[r²SCAN] Pd3AuZn4 (P4/mmm): calculated E_g = 0.00 eV
[r²SCAN] SbSeCl, Br incorporated on the Cl sublattice in a sheet, 1 out of 12 (remark: doubtful): IP = 6.01 eV
[HSE06] K5H3F2 (C2/m), (110) surface, 14.6 Å film: calculated E_g = 3.38 eV
[SevenNet-l3i5 (machine-learned potential)] potassium silver oxide KAgO₂ (Pmmm), neutral O vacancy, pure-element reservoirs, 32-atom supercell: energy of formation = 1.13 eV
[MACE-MPA-0 (machine-learned potential)] ordered Hf₀.₅Zr₀.₅W₂ (F-43m): Hill shear modulus = 90.73 GPa, Hill-averaged Young's modulus = 242.0 GPa, elastic tensor component C11 = 343.1 GPa, elastic tensor component C12 = 191.6 GPa, elastic tensor component C44 = 102.3 GPa, Poisson's ratio (Hill) = 0.333
[optB88-vdW] Pt₄SeS₅Te₂ (P1) (remark: doubtful: it includes the strain energy of another functional's geometry): energy of mixing ΔE_mix (reference states: Pt₂Se₃Te and Pt₂S₃Te, both in space group Cm) = 5.854 meV atom⁻¹
[LDA] manganese germanide Mn₃Ge (P6₃/mmc), Ga incorporated on the Ge sublattice, Ga doping level: 25% (remark: doubtful): DOS within ~0.4 eV of E_F = 1.112 states/eV per atom, degree of spin polarisation around E_F = 0.47 %, net magnetic moment of the simulation cell (spin only) = 0.304 μB, maximum local spin moment = 1.495 μB
[r²SCAN] BaPtGe3 (I4mm), (100) surface, 9.1 Å film: work function φ = 3.78 eV
[PBEsol] silver lead bromide Ag₂PbBr₄ (C2/m), (110) facet, 12.7 Å thin film: IP = 6.28 eV
[v2-sregTM] cobalt zirconium silicide Co₂ZrSi₂ (I4/mmm), Au incorporated on the Co sublattice, 1 out of 10: DOS within ~0.4 eV of E_F = 0.579 states/eV per atom
[r²SCAN] intermetallic La₂Au₄Ga₃Al (C222), Ag incorporated on the Au sublattice (site 2 of 3), 1 out of 12: DOS within ~0.4 eV of E_F = 0.461 states/eV per atom
[r2SCAN+SOC] intermetallic La₂Pd₆Sn (P-3m1), (10-11) facet, 7.7 Å thin film: DOS within ~0.2 eV of E_F = 0.434 states/eV per atom
[v2-sregTM] intermetallic CaGaAl₂, (001) film, around 11 Å in thickness, indices relative to the ordered structure's axes: work function φ = 3.82 eV
[vdW-DF2] Rb2K2Zn2SiGe (Amm2): enthalpy of formation = -0.23 eV per atom
[r2SCAN+D3(BJ)] ilmenite-type MgSiO₃, Br incorporated on the O sublattice, Br doping level: 2.38% (remark: doubtful: the cell isn't fully relaxed): net magnetic moment of the simulation cell (spin only) = 1 μB, maximum local spin moment = 0.181 μB
[r²SCAN] intermetallic Pt₄Ag (C2/m), (001) facet, 12.0 Å thin film: work function φ = 5.75 eV
[HSE06] Sc2AgAl2 (P4/mbm), neutral Ag vacancy, 30-atom cell: DOS within ~0.4 eV of E_F = 0.527 states/eV per atom
[r²SCAN] CsSrBr3 (R3c), (11-20) surface, 8.4 Å film (remark: doubtful: it includes the strain energy of another functional's geometry): surface energy = 0.22 J m⁻²
[PBEsol] yttrium cobalt antimonide YCoSb₂ (P4/nmm), neutral Co vacancy, pure-element reservoirs, 32-atom supercell: energy of formation = -0.10 eV
[r²SCAN] V3Mo3Si2 (R32): atomic volume = 13.6 Å3/atom
[PBEsol] zinc indium iron oxide Zn₃InFeO₆ (R3m), neutral O vacancy (site 5 of 6), 33 atoms per supercell (remark: not the ground state): DOS within ~0.4 eV of E_F = 0.259 states/eV per atom, degree of spin polarisation around E_F = -64.95 %, net magnetic moment of the simulation cell (spin only) = 8.151 μB, maximum local spin moment = 2.315 μB
[HSE06] rubidium gold oxide Rb₄Au₂O (C2/m), (010) facet, 8.7 Å thin film: calculated E_g = 1.88 eV
[HSE12] CoSnF6 (R-3), (10-10) surface, 7.6 Å film (remark: doubtful: it includes the strain energy of another functional's geometry): surface energy = 0.75 J m⁻²
[PBEsol] calcium magnesium nickel germanide CaMgNiGe₂ (I-4m2), Sr incorporated on the Ca sublattice, 1 out of 5: DOS within ~0.4 eV of E_F = 0.495 states/eV per atom
[r²SCAN] vanadium platinum germanide VPt₇Ge₂ (I4/mmm), Ti incorporated on the vanadium sublattice, 1 out of 5: substitution energy = -1.67 eV
[r²SCAN] Hf3ZrN (Pm-3m): Poisson's ratio (Hill) = 0.269, v_L (polycrystal) = 4.699 km s⁻¹, speed of sound (shear waves, polycrystal) = 2.642 km s⁻¹, Debye temperature from elastic wave velocities = 331.8 K
[PET-OMat-S (machine-learned potential)] intermetallic Y₂Pt₄NiGa₃ (C222), Au incorporated on the Pt sublattice (site 2 of 3), 1 out of 12: substitution energy = 0.97 eV
[HSE06] CuGePSe (R3m), (11-20) facet, 5.8 Å thin film (remark: doubtful: it includes the strain energy of another functional's geometry): surface energy = 0.58 J m⁻²
[HSE06] NiC4N6 (P42/mnm): calculated largest E_g near the Fermi energy = 4.374 eV, calculated energy of the lowest unoccupied state relative to the highest occupied state = 4.374 eV, maximum local spin moment = 1.757 μB [experiment: NiC4N6 (Pnnm): ordered moment = 2.21 μB (for Ni, neutron powder diffraction)]
[HSE06] intermetallic WMo₃Cu₂Al₁₀ (Cmmm), neutral Mo on the Al site (next to 6 Al, 2 Cu, 2 Mo and 2 W), pure-element reservoirs, 32-atom supercell (remark: doubtful: it includes the strain energy of another functional's geometry): energy of formation = 2.55 eV
[r2SCAN+rVV10] intermetallic Sc₄RuCu₂Zn (R-3m), neutral Ru vacancy, pure-element reservoirs, 32-atom supercell: energy of formation = 2.05 eV
[HSE06] ordered Mg₀.₅Zn₀.₅O (Pmma), (100) facet, 14.8 Å thin film: IP = 6.06 eV